Calculated properties

hcp Ag (P63/mmc) by DFT-PBEsol → cell volume per atom 16.7 Å³ per atom; vs lab value: volume = 17.81 Å³/atom (diffraction)
Cs2PbCdBr3Cl3 (Pmmm) by SevenNet-0 (machine-learned potential) → cell volume per atom 36.7 Å³ per atom
rock salt zinc(II) oxide by PET-MAD-S 1.6 (machine-learned potential) → cell volume per atom 9.7 Å³ per atom; vs lab value: ZnO (P63mc): volume = 11.90 Å³/atom (298 K, diffraction)
alpha-cristobalite silicon dioxide by non-SCC DFTB (tight binding) → cell volume per atom 13.5 Å³ per atom; vs lab value: volume = 14.27 Å³/atom (diffraction)
AgHF2 (R-3m) by SevenNet-l3i5 (machine-learned potential) → cell volume per atom 14.9 Å³ per atom
magnesium germanium phosphide (MgGeP₂) (Pna2₁, No. 33) by PET-MAD-S 1.6 (machine-learned potential) → cell volume per atom 22.3 Å³ per atom
wurtzite cadmium selenide (P6₃mc, No. 186) by DFT-PBE → cell volume per atom 29.8 Å³ per atom; vs lab value: volume = 28.05 Å³/atom (diffraction)
ordered SrHf₀.₅Zr₀.₅O₃ (P4/mmm, No. 123) by PET-OMat-S (machine-learned potential) → cell volume per atom 14.4 Å³ per atom
PbSnSe₂ (R3̄m, No. 166) by DFT-PBE → cell volume per atom 28.8 Å³ per atom
AgMgZn (Cmcm, No. 63) by PET-OMAD-S (machine-learned potential) → cell volume per atom 17.2 Å³ per atom
ordered In₀.₅Ga₀.₅N (Pmc2₁, No. 26) by DFT-PBE → cell volume per atom 13.8 Å³ per atom
ordered CuBr₀.₅I₀.₅ (P3m1, No. 156) by GFN1-xTB (tight binding) → cell volume per atom 27.3 Å³ per atom
ordered Cd₀.₂₅Mg₀.₅Zn₀.₂₅Se₀.₅Te₀.₅ (Cmm2, No. 35) by PET-OMAD-S+D3(BJ) (machine-learned potential) → cell volume per atom 27.7 Å³ per atom
KLiHfN₂ (P4̄m2, No. 115) by DFT-PBEsol → cell volume per atom 17.0 Å³ per atom
Sc3AlN4 (R-3m) by r²SCAN+D3(BJ)-ATM → cell volume per atom 10.5 Å³ per atom
ordered Zn₀.₂₅Cd₀.₇₅S₀.₅Se₀.₅ (Pm, No. 6) by DFT-PBE → cell volume per atom 26.3 Å³ per atom
SnSi4Ge2C3 (Cm) by PET-OMAD-S (machine-learned potential) → cell volume per atom 15.1 Å³ per atom
H4MgZnO4 (C2/m) by MACE-MPA-0+D3(BJ) (machine-learned potential) → cell volume per atom 8.1 Å³ per atom
AgAu4CuSn6 (R3) by PET-OMAD-S (machine-learned potential) → cell volume per atom 21.8 Å³ per atom
TaNb₂Sb (Ama2, No. 40) by LAK → cell volume per atom 19.3 Å³ per atom
Hf2TeSO10 (Pmc21) by DFT-PBE → cell volume per atom 17.7 Å³ per atom
ordered Hf₀.₅Zr₂.₅N₄ (R3̄m, No. 166) by revPBE → cell volume per atom 13.8 Å³ per atom
TiTa₂Si₆ (C222, No. 21) by PET-MAD-S 1.6 (machine-learned potential) → cell volume per atom 14.1 Å³ per atom
ordered Mg₀.₅Hg₀.₅I₂ (P2₁/m, No. 11) by PET-OMAD-S+D3(BJ) (machine-learned potential) → cell volume per atom 36.3 Å³ per atom